Calculated properties

CeSc<sub>2</sub>In (space group P4/mmm) | DFT (PBE) | volume per atom: 25 Å³ per atom
Ba<sub>3</sub>Sn<sub>2</sub>O<sub>5</sub>(OH)<sub>4</sub> (space group C2) | r²SCAN+rVV10 | volume per atom: 12 Å³ per atom
CaB<sub>2</sub>O<sub>4</sub> (space group I-4) | DFT (r2SCAN) | volume per atom: 9 Å³ per atom; vs measured: CaB2O4 (Pccn): volume 10.35 Å³/atom (diffraction)
Sr<sub>2</sub>CaF<sub>6</sub> (space group P-3m1) | DFT (r2SCAN) | volume per atom: 15 Å³ per atom